Calculated properties

Within DFT (PBE), trigonal RuCo5 (#164) (-3.6% biaxial strain in the (0001) plane, other dimensions held) (remark: doubtful) is found to have a strain energy of 55.60 meV/atom. Within RPBE, cubic Ti (#229) is found to have a volume per atom of 18 Å3/atom. As measured, it has a volume of 17.68 Å³/atom (298 K, diffraction). Within DFT (PBE), Ag (Fm-3m) is found to have a volume per atom of 18 Å3/atom. Experimentally, it has a volume of 16.87 Å³/atom (diffraction). monoclinic ordered Ga0.25Al0.75As (#8) was studied in DFT (r2SCAN), where its me* equals 0.17 mₑ. Within DFT (PBEsol), zinc-blende GaSb (F-43m) (on the lattice of GaBi) is found to have a polycrystalline shear modulus in the Voigt-Reuss-Hill approximation of 26.93 GPa, a polycrystalline Young's modulus (Hill) of 62.15 GPa, an elastic stiffness constant C11 of 57.13 GPa, an elastic stiffness constant C12 of 16.32 GPa, an elastic stiffness constant C44 of 32.42 GPa and a ν (Hill average) of 0.154. Experimentally, unstrained GaSb (F-43m) has a shear modulus of 34.2 GPa (isotropic average of measured elastic constants), a C11 of 89.7 GPa (single crystal, 298 K, adiabatic), a C12 of 41.2 GPa (302 K, ultrasonic pulse-echo), a C44 of 43.16 GPa (single crystal, 298 K) and a Poisson's ratio of 0.248 (isotropic average of measured elastic constants). Experimentally, unstrained GaSb (cubic, F-43m) has a Young's modulus of 76 GPa (298 K). Within vdW-DF-C09, monoclinic CrI2 (#4) (+1.5% biaxial strain in the (010) plane) is found to have a magnetic moment per atom of 0.0 Bohr magnetons per atom. Within DFT (PBE), rhombohedral Hg6ZnSeTe6 (#160) is found to have a volume per atom of 35 Å3/atom. orthorhombic W2MoVS8 (#25) (+1.5% biaxial strain in the (010) plane, other dimensions held) was studied in PBE+D3(BJ), where its average nearest-neighbour interatomic distance equals 2.389 Å, its minimum first-shell distance around W equals 2.392 Å and its longest W bond length in the first coordination shell equals 2.413 Å. tetragonal HfTa (#123) (on the lattice of NbTa) was studied in DFT (PBE), where its calculated band gap Eg equals 0.0 eV. Within PET-OMAD-S (machine-learned potential), Hf2ZrNb2N5 (R3m) is found to have an elastic stiffness constant C44 of 204.1 GPa, a ν (Hill average) of 0.258, a longitudinal sound velocity vl (polycrystalline) of 6.535 km/s, a vt (polycrystal) of 3.733 km/s and a ΘD (elastic) of 553.5 K. trigonal Ge2V2Te5 (#164) was studied in MACE-MPA-0 (machine-learned potential) (remark: doubtful: it includes the strain energy of another functional's geometry), where its formation enthalpy equals -0.1 eV/atom. Within DFT (PBE), hexagonal InPb2N (#194) is found to have a density of 9.372 g cm⁻³, an average nearest-neighbour interatomic distance of 2.776 Å, a lattice parameter along the a axis of 3.513 Å, a unit cell dimension c of 18.01 Å and a Pb-site bond length averaged over the 3 nearest neighbours of 2.530 Å. Within GFN1-xTB (tight binding), monoclinic B3N2P (#8) is found to have a compression modulus of 174 GPa. Pt (Fm-3m) was studied in DFT (r2SCAN), where its compression modulus equals 272 GPa. As measured, it has a bulk modulus of 277 GPa (isothermal). orthorhombic GaAl5As6 (#25) (-1% uniaxial strain along [010]) was studied in PET-OMAD-S (machine-learned potential), where its strain energy equals 0.704 meV/atom and its uniaxial stress (tension positive) equals -0.987 GPa. PtPd2NiSi4 (Pm) was studied in DFT (PBEsol), where its formation enthalpy equals -0.6 eV/atom. layered LiCoO2 was studied in optB88-vdW, where its lowest optical phonon frequency at Γ (imaginary shown as negative) equals 243.9 cm⁻¹. orthorhombic NbPtNi (#44) was studied in DFT (r2SCAN) (remark: doubtful: it includes the strain energy of another functional's geometry), where its formation enthalpy equals -0.5 eV/atom. A 2D sheet of ScAsSe2Te (on the lattice of ScSbSe2Te) was studied in DFT (r2SCAN) (remark: doubtful), where its E_vac − E_VBM equals 6.7 eV. rhombohedral CuTaO3 (#167) was studied in PBE+U, where its me* equals 0.58 mₑ. Within rSCAN, tetragonal SrCuTiO4 (#107) (remark: doubtful) is found to have an electronic density of states near the Fermi level (within about 0.2 eV) of 0.089 states/eV per atom. Within PET-MAD-S 1.6 (machine-learned potential), tetragonal ordered InCl0.75Br0.25 (#123) is found to have a volume per atom of 29 Å3/atom. orthorhombic CoCuAl (#47) was studied in DFT (PBE), where its calculated band gap Eg equals 0.0 eV. monoclinic ordered In0.5Al0.5Sb0.25As0.75 (#6) was studied in RPBE, where its calculated band gap Eg equals 0.6 eV.